Simulation summary

When K2Cu(SeO4)2·6H2O Tutton's salt is calculated with DFT-r2SCAN, the gap slope with pressure is -109 meV/GPa, the calculated gap slope with log volume is 2.69 eV, the calculated least direct gap slope with log volume is 2.74 eV and the hydrostatic bulk modulus is 24.7 GPa.

We ran r2SCAN+U+rVV10 on triclinic F12MnMo2 (P-1, triclinic) and found that its electrons per atom (filled shells, Mn 3d) is 5.1, its band centre from the valence band top (filled shells, Mn 3d) is -1.75 eV, its electrons per atom (filled shells, Mo 4d) is 3.1, its band centre from the valence band top (filled shells, Mo 4d) is -5.48 eV, its electrons per atom (filled shells, F 2p) is 5.5 and its band centre from the valence band top (filled shells, F 2p) is -4.51 eV.

When Mg2B2O5 (P-1) is calculated with DFT-r2SCAN, the volume is 9.5 Å³ per atom. When it is measured, the volume is 9.52 Å³/atom (296 K, diffraction).

When LiHC2O2 (P-1) is calculated with DFT-r2SCAN, the mean electron effective mass is 4.10 electron masses.

We ran r2SCAN+U+rVV10 on monoclinic Cl6HgW (C2/m, monoclinic) and found that its nearest neighbours (W–Cl) is 2.30 Å and its nearest neighbours (Hg–Cl) is 2.62 Å.

When monoclinic AsLa4Se2Sn (P2/m, monoclinic) is calculated with r2SCAN+rVV10, the mean Bader charge (La) is 1.59 e, the mean Bader charge (Sn) is -1.74 e, the mean Bader charge (As) is -1.76 e and the mean Bader charge (Se) is -1.42 e.

When tetragonal IrSi2Y2 (P4/mbm, tetragonal) is calculated with DFT-r2SCAN, the colour CIELAB (L*) is 71, the colour CIELAB (a*) is 1, the colour CIELAB (b*) is -4 and the colour CIELAB (C*) is 4.

We ran DFT-r2SCAN on cubic AlCoIrZn (F-43m, cubic) and found that its nearest neighbours (Co–Al) is 2.55 Å, its nearest neighbours (Co–Zn) is 2.55 Å and its nearest neighbours (Ir–Zn) is 2.55 Å.

When tetragonal As2CaCu4 (P4_2/mnm, tetragonal) is calculated with DFT-r2SCAN, the interband ε2 (0.5 eV) is 11, the interband ε2 (0.75 eV) is 9.2, the interband ε2 (1 eV) is 15, the interband ε2 (1.25 eV) is 21, the interband ε2 (1.5 eV) is 14 and the interband ε2 (2 eV) is 23.

When hexagonal AlCoTi (P-62m, hexagonal) is calculated with DFT-r2SCAN, the shear modulus is 68.1 GPa, the Young's modulus is 177 GPa, the Poisson ratio is 0.30, the density is 5.42 g/cm³, the hydrostatic bulk modulus is 147 GPa and the universal anisotropy index is 0.28.

When tetragonal FePd2Zn (P4/mmm, tetragonal) is calculated with DFT-r2SCAN, the absorption of a small sphere in water (400 to 700 nm) is 16 μm²/μm³ and the absorption of a small sphere in water (700 to 1350 nm) is 5.2 μm²/μm³.

When KNaPtH6 (P312) is calculated with r2SCAN+SOC, the valence spin splitting is 87 meV, the valence spin splitting coefficient α is 0.38 eV Å, the conduction spin splitting is 2 meV and the conduction spin splitting coefficient α is 0.07 eV Å.

We ran DFT-r2SCAN on rhombohedral Co2PtSi4 (R-3m, rhombohedral) and found that its states at Fermi level with spin-orbit coupling is 0.43 per eV per atom and its cohesive energy with spin-orbit coupling is 5.13 eV/atom.

We ran r2SCAN+rVV10 shifted to the HSE06 gap on triclinic C17H11NO (P-1, triclinic) and found that its refractive index at 589 nm (at 26° from a) is 1.54, its refractive index at 589 nm (at 10° from c) is 2.17 and its refractive index at 589 nm (at 41° from b) is 2.45.

We ran DFT-r2SCAN on Na4CeIn3S8 (R-3m) and found that its mean Bader charge (Na) is 0.86 e, its mean Bader charge (Ce) is 1.89 e, its mean Bader charge (In) is 1.44 e and its mean Bader charge (S) is -1.21 e.

We ran DFT-r2SCAN on ScTiPd2 (Fm-3m) and found that its interband ε2 (3 eV) is 7.3 and its interband ε2 (5 eV) is 13.